Experimentally, unstrained SiO2 (P42/mnm) has an optical gap of 8.75 eV (single crystal, 290 K, optical absorption threshold). At the DFT-r2SCAN level, orthorhombic tridymite (SiO2) (space group C2221) (+0.8% uniaxial strain along [100]) shows a calculated Eg (direct) of 6.314 eV.